Formula & Symmetry & Case & Method & Remark & Calculated direct band gap [eV] & lab value \\
\hline
zirconium(IV) oxide & P4$_{2}$/nmc & - & DFT-r2SCAN & - & 4.71 & ZrO2 (tetragonal, P42/nmc): smallest direct gap = 5.87 eV (film, nanostructure, 5 nm layers in Al2O3 nanolaminate, Al2O3 absorption subtracted, optical transmission and reflection) \\
chalcopyrite copper gallium ditelluride & I$\bar{4}$2d & - & DFT-HSE06 & - & 1.33 & band gap = 1.24 eV (at about 300 K) \\
V$_{2}$ZnBa$_{2}$O$_{8}$ & P2$_{1}$/c & - & r²SCAN0 & - & 6.39 & - \\
CsCl-type thallium monobromide & - & - & vdW-DF-cx & - & 1.72 & smallest direct gap = 3.02 eV \\
wolframite-type manganese(II) molybdate & P2/c & - & HSE06+D3 & D3 may have made this false & 2.77 & - \\
cubic trisilver phosphate & - & structure from r2SCAN relaxation & DD-r²SCANH with spin-orbit coupling & - & 2.86 & - \\
orthorhombic europic fluoride & - & - & DFT-HSE06 & - & 4.95 & - \\
2H-molybdenum(IV) selenide & P6$_{3}$/mmc & cell and ions relaxed in r2SCAN+rVV10 & CAM-B3LYP & - & 4.08 & smallest direct gap = 1.42 eV (bulk) \\
tetragonal potassium acid fluoride & - & - & PBE0 & - & 9.97 & - \\
dineodymium tritelluride & Pnma & cell and ions relaxed in r2SCAN+rVV10 & r²SCAN0 & 4f levels left out & 1.16 & Nd2Te3 (Th3P4 type, I-43d): band gap = 0.6 eV \\
Ba3GeS5 & Pnma & on the r2SCAN+rVV10 structure & r²SCANh & - & 3.24 & band gap = 3.0 eV (orthorhombic, single crystal) \\
In4Se3 & Pnnm & - & DFT-HSE06 & - & 0.82 & band gap = 0.64 eV (orthorhombic, direct) \\
zero-dimensional perovskite Cs4PbBr6 & R-3c & on the r2SCAN+rVV10 structure & HISS & - & 5.04 & optical gap = 3.9 eV (Pb2+ A-band transition energy) \\
α-cobaltous iodide & P$\bar{3}$m1 & - & PBE0 & - & 3.52 & - \\
Mn$_{2}$CaO$_{4}$ & Pbcm & - & r²SCANh & - & 3.13 & - \\
antifluorite Li2S & Fm-3m & - & r²SCANh & - & 5.56 & - \\